With vdW-DF-cx, we obtain for SrSnS$_3$ (#221) (at a pressure of 12 GPa) a Poisson's ratio (Hill average) of 0.330, a longitudinal speed of sound in a polycrystal of 6.039 km/s, a transverse speed of sound in a polycrystal of 3.044 km/s and an elastic Debye temperature of 361.4 K.
Calculations on Pt2AgAuGa4 (Pm) with HSE12s yield a calculated band gap of 0.00 eV.
With r2SCAN meta-GGA, we obtain for NiWSe4 (P2/c) (-0.75% uniaxial strain along [100]) a volume of 19.2 Å³/atom.
With PET-OMat-S (machine-learned potential), we obtain for PMCA Ag2ZnSnS4 (P-42m) (P-42m order with 67% unlike pairs) a volume of 23.5 Å³/atom.
With r²SCAN0, we obtain for Ga$_4$Al$_3$N$_3$As$_4$ (#44) (ε$_{biax}$ = +3% in the (010) plane) a calculated smallest direct gap of 1.027 eV.
With rev-vdW-DF2, we obtain for V$_2$RhS$_4$Se$_2$ (#156) a volume of 18.4 Å³/atom.
Calculations on Ta$_6$V$_6$PdPt$_3$ (#146) with MACE-MPA-0 (machine-learned potential) yield an elastic constant C44 of 100.7 GPa, a Poisson's ratio (Hill average) of 0.323, a longitudinal speed of sound in a polycrystal of 5.087 km/s, a transverse speed of sound in a polycrystal of 2.604 km/s and an elastic Debye temperature of 346.1 K.
With PET-OMat-S (machine-learned potential), we obtain for CuCPS (#160) (R3m ordered phase, 55% dissimilar pairs) (remark: doubtful: it relaxed to a cell whose proportions differ from the given one's by over 8%) a volume of 21.8 Å³/atom.
Calculations on TaNbSe$_5$ (#12) with HSE06 hybrid DFT yield a calculated band gap of 0.00 eV.
With PBE0, we obtain for Sn2H2Cl4 (P21/c) a calculated smallest direct gap of 5.095 eV.
With HSE06 hybrid DFT, we obtain for LiNbO3-type ZnTiO3 (R3c) a calculated smallest direct gap of 4.569 eV. In experiments on ZnTiO3 (R-3), the band gap is 3.06 eV.
With r2SCAN meta-GGA, we obtain for Cd$_4$S$_2$SeTe (#156) (-1% uniaxial deformation along [0001]) a volume of 28.5 Å³/atom.
Calculations on Co$_3$Al$_4$ (#139) (ε$_{biax}$ = +0.75% in the (001) plane) with MEAM (force field) (remark: doubtful: it relaxed to a cell whose proportions differ from the given one's by over 8%) yield a volume of 12.7 Å³/atom.
With r2SCAN meta-GGA, we obtain for Ni$_3$Au$_2$CuSn$_2$ (#6) (+2.4% uniaxial deformation along [100]) a lattice constant a of 5.540 Å, a lattice constant b of 4.386 Å, a lattice constant c of 5.616 Å, a density of 12.03 g/cm³, a mean distance to the nearest neighbour of 2.629 Å and a shortest distance from Cu to its first shell of neighbours of 2.615 Å.
Calculations on W2MoCo3 (Pmm2) (+2.4% biaxial strain in the (010) plane, other dimensions held) with r2SCAN meta-GGA yield a density of states within about 0.2 eV of the Fermi level of 1.160 states/eV per atom and a mean in-plane stress, positive in tension of 12.93 GPa.
Calculations on RbMnSb (#129) (fixed RbMnBi cell) with DFT-LDA yield a density of states within about 0.2 eV of the Fermi level of 0.686 states/eV per atom, a spin polarisation near the Fermi level of -31.16 % and a largest spin moment on one atom of 4.349 μB. Measurements on unstrained RbMnSb (P4/nmm) find an ordered moment of 4.22 μB (for Mn, at 9.9 K, by neutron diffraction).
Calculations on Ru$_4$Ag$_2$CuNi$_5$ (#8) (Cm ordered phase, 44% dissimilar pairs) with r²SCAN+rVV10 (remark: doubtful: it includes the strain energy of another functional's geometry) yield a formation energy of 0.38 eV/atom.
Calculations on CdS2O7 (P-1) (on the lattice of MgS2O7) with AM05 yield a calculated smallest direct gap of 4.844 eV.
Calculations on Y$_2$S$_3$ (#70) with PBE0 yield a calculated band gap of 3.44 eV. Measurements on Y2S3 (monoclinic, P21/m) find a band gap of 2.58 eV.
Calculations on Hf$_2$Ti$_2$NbN$_5$ (#166) ((0001)-plane biaxial strain: +2.4%, cell clamped out of plane) with PET-MAD-S 1.6 (machine-learned potential) yield an energy relative to the unstrained cell of 18.66 meV/atom and a mean in-plane stress, positive in tension of 11.28 GPa.
With r²SCAN+D3(BJ), we obtain for C$_6$H$_{10}$S$_2$ (#14) (ε$_{biax}$ = +1.5% in the (001) plane) a hole mass (harmonic mean over directions) of 1.594 m_e.
With DFT (PBEsol), we obtain for FeGa$_{12}$ (#204) a density of states within about 0.4 eV of the Fermi level of 0.379 states/eV per atom.
Calculations on SrCaPt$_6$Al$_4$ (#191) with HSE06 hybrid DFT yield a calculated band gap of 0.00 eV.
With r²SCAN+SOC, we obtain for MgTe (#136) (-1% uniaxial deformation along [100]) a volume of 35.1 Å³/atom. In experiments on unstrained MgTe (P63mc), the volume is 32.42 Å³/atom (diffraction).
Calculations on Y$_2$In$_4$O$_9$ (#8) (ε$_{biax}$ = +1% in the (001) plane) with PET-MAD-S 1.6 (machine-learned potential) yield an energy relative to the unstrained cell of 2.257 meV/atom and a mean in-plane stress, positive in tension of 2.788 GPa.
Calculations on WRu$_2$Ga (#123) with RPA@r²SCAN yield a formation energy of -0.20 eV/atom.
Calculations on NpGa$_3$ (#123) (under uniaxial strain of +2.25% in the [110] direction, other dimensions fixed) with DFT (PBEsol) (remark: not the ground state) yield a density of states within about 0.4 eV of the Fermi level of 1.740 states/eV per atom, a largest spin moment on one atom of 3.353 μB, an energy relative to the unstrained cell of 4.687 meV/atom and a uniaxial stress, positive in tension of 3.482 GPa. Measurements on unstrained NpGa3 (Pm-3m) find an ordered moment of 1.56 μB (polycrystal, for Np, 237Np Mössbauer hyperfine field).
With r2SCAN meta-GGA, we obtain for Y$_3$TaO$_7$ (#63) (remark: doubtful) an electron effective mass of 1.46 m_e.
Calculations on UAsTe (#129) (ε$_{biax}$ = +3% in the (001) plane) with AM05 yield a volume of 24.2 Å³/atom. Experiment gives unstrained UAsTe (P4/nmm) a volume of 25.36 Å³/atom (diffraction).
With HISS, we obtain for Pd5Ag2Te (I4mm) (-1.2% uniaxial strain along [001]) a density of states within about 0.2 eV of the Fermi level of 0.222 states/eV per atom, an energy relative to the unstrained cell of 0.671 meV/atom and a uniaxial stress, positive in tension of -1.181 GPa.
Calculations on A-type Y$_2$O$_3$ (#164) with r2SCAN meta-GGA yield a volume of 13.5 Å³/atom. In the lab, Y2O3 (Ia-3) shows a volume of 14.81 Å³/atom (diffraction).
With DFT (PBEsol), we obtain for NiCo$_6$Ge (#187) (ε$_{biax}$ = +0.75% in the (0001) plane) a lattice constant a of 4.996 Å, a lattice constant c of 3.992 Å, a density of 9.330 g/cm³, a mean distance to the nearest neighbour of 2.460 Å, a shortest distance from Co to its first shell of neighbours of 2.458 Å and a longest distance from Co to its first shell of neighbours of 2.531 Å.